Simulation summary

ReVMo$_{2}$S$_{8}$ (space group Imm2, No. 44), biaxial ε$_{∥}$ = +2.4%, (010) plane; HSE; computed band gap 0.69 eV
C$_{2}$H$_{5}$F$_{6}$N$_{2}$Sb (space group P2$_{1}$/c, No. 14); PBEsol+D3(BJ); computed band gap 5.18 eV
B8 magnesium telluride, uniaxial strain ε = +2% along [11-20]; DFT-LDA; computed band gap 0.72 eV [observed: unstrained MgTe (F-43m): band gap 3.6 eV]
ScSbS (space group P4/nmm, No. 129); HSE; computed band gap 0.00 eV
GaCd$_{2}$AgSe$_{4}$ (space group Cm, No. 8), biaxial ε$_{∥}$ = +2%, (010) plane; BLYP; computed band gap 0.00 eV [observed: unstrained GaCd2AgSe4 (Pmn21): band gap 1.7 eV (293 K, optical absorption edge)]
SnPb$_{2}$S$_{3}$ (space group Pmmn, No. 59), +1% (001) biaxial strain, out-of-plane dimension fixed; HSE; computed band gap 1.25 eV
TiSiSe (space group P4/nmm), on the lattice of ZrSiSe; AM05; computed band gap 0.00 eV
CoAlCl6 (space group C2); DSH; computed band gap 5.01 eV
AuSbSe (space group C2/m, No. 12), at 2 gigapascals; HSE; computed band gap 0.00 eV
HgCsAs$_{3}$O$_{6}$ (space group R3, No. 146); r²SCAN; computed band gap 1.90 eV
CuFeSr$_{2}$O$_{4}$ (space group C2/m, No. 12), at 1.5 gigapascals; PBE0; computed band gap 3.27 eV
Zn$_{4}$MgSe$_{2}$Te$_{3}$ (space group R3m, No. 160); HSE; computed band gap 1.61 eV